First-principles data

SrB2O3F2 [P31m] by LDA -> average volume per atom 9.3 Å³ per atom
Ru5CoNi2 [I4/mmm] by LDA (VWN) -> electronic DOS in a window of about ±0.2 eV centered on the Fermi energy 1.248 states/eV per atom, spin polarization P close to the Fermi level -6.95 %, maximum site-projected spin moment 1.082 μB
UNiGa [P-62m] by HSE06 (remark: doubtful: it relaxed to a cell whose proportions differ from the given one's by over 8%) -> calculated band gap 0.00 eV [lab value: band gap = 0 eV (a metal, no gap)]
nickel disulfide [P6_3mc], -1.2% uniaxial strain parallel to [11-20] by rVV10 -> average volume per atom 16.7 Å³ per atom [lab value: unstrained NiS2 (Pa-3): volume = 15.24 Å³/atom (135 K, diffraction)]
K2NaLaF6 [P4/mcc] by MS1 -> total energy with respect to the I4/m-ordered phase 54.21 meV/atom
NbPt7 [Fm-3m] by PET-OMat-S (machine-learned potential) (remark: without LO-TO splitting) -> maximum zone-center phonon frequency (no LO-TO splitting) 181 1/cm
Bi5SiS5 [C2/m] by WC (remark: doubtful: it includes the strain energy of another functional's geometry) -> formation energy -0.19 eV/atom
niobia [P-1], at 4 GPa by HSE06+D3 -> average electron effective mass 1.00 m_0 [lab value: Nb2O5 (phase not stated) at ambient pressure: electron mass = 3 m_e (density-of-states)]
YSc4GaN6 [P2/m], +4.5% uniaxial strain parallel to [100] by PBEsol -> total energy per atom referenced to zero strain 21.40 meV/atom, uniaxial normal stress (compression negative) 12.93 GPa
UCuAs2 [P4/nmm] by LDA+SOC -> calculated band gap 0.00 eV
lithium niobate-type magnesium metatitanate, -2% (0001) biaxial strain by r²SCAN+rVV10 -> average volume per atom 9.9 Å³ per atom [lab value: unstrained MgTiO3 (R-3): volume = 10.26 Å³/atom (diffraction)]
TiBr2I2 [Cmmm] by r²SCAN+D3(BJ) -> formation energy -1.29 eV/atom
Li2Ti7Nb6O30 [P3], -1.5% uniaxial strain parallel to [1-100] by r2SCAN (remark: doubtful: the cell isn't fully relaxed) -> average electron effective mass 2.09 m_0
Sc4NiAu2Ga [R-3m] by r2SCAN -> formation energy -0.71 eV/atom
KAlTe2 [P42/m], +3% biaxial strain in the (001) plane by HSE06 -> average electron effective mass 0.75 m_0
α-oxygen, initial symmetry C2/m by LDA -> K0 9 GPa [lab value: bulk modulus = 3.6 GPa (at 8 K, from the isothermal compressibility)]
Sr2Li2STeF2 [P4mm] by r²SCAN+rVV10 -> formation energy -2.70 eV/atom
CuBi3O6 [P2/m] by MACE-MPA-0 (machine-learned potential) -> average volume per atom 15.2 Å³ per atom
Ca2CuInO3S [P4/nmm] by PBEsol -> formation energy -1.84 eV/atom
CoRu3Ni3 [Imm2] by r2SCAN -> total magnetic moment per atom 0.52 Bohr magnetons per atom
CaGaSbS [R3m] by WC (remark: doubtful: it includes the strain energy of another functional's geometry) -> formation energy -0.94 eV/atom
pre-perovskite PbTiO3 [I4/m], at 20 GPa by r²SCAN-L -> calculated minimum direct energy gap 1.707 eV
NbSnPt2S8 [C2/m] by HSE12 -> electronic DOS in a window of about ±0.4 eV centered on the Fermi energy 0.141 states/eV per atom
CaLiGa3 [I-4m2] by HSE06 -> lowest optical-branch frequency at the BZ center (negative for an imaginary mode) 97.23 1/cm
CsInTe2 [Ama2] by HSE06 -> calculated minimum direct energy gap 2.370 eV
K2CuAuCl6 [I4/mmm] by PBEsol+DMFT -> maximum long-time d-shell magnetic moment in the paramagnetic phase 0.002 μB, max. d-shell μ_inst 0.265 μB
La4RuZn3 [Pmm2] by PBEsol -> average volume per atom 25.0 Å³ per atom
NbW3Ni4Ge4 [Pm], +1.5% biaxial strain in (001), no Poisson relaxation by HSE06 -> calculated band gap 0.00 eV
CoNiCu3Al5 [P4mm] by r2SCAN -> C13 128.0 GPa, C33 188.2 GPa, C44 121.9 GPa, maximum site-projected spin moment 0.846 μB, Poisson's ratio (Voigt–Reuss–Hill average) 0.284, polycrystalline longitudinal sound velocity 6.532 km/s
ScSbS2 [C2/c] by r²SCAN+SOC (remark: doubtful: it includes the strain energy of another functional's geometry) -> formation energy -1.35 eV/atom
GeSi11 [P31m] by r2SCAN -> formation energy 0.02 eV/atom
CrRuPd6 [P4/mmm] by r2SCAN (remark: doubtful) -> lowest optical-branch frequency at the BZ center (negative for an imaginary mode) 65.59 1/cm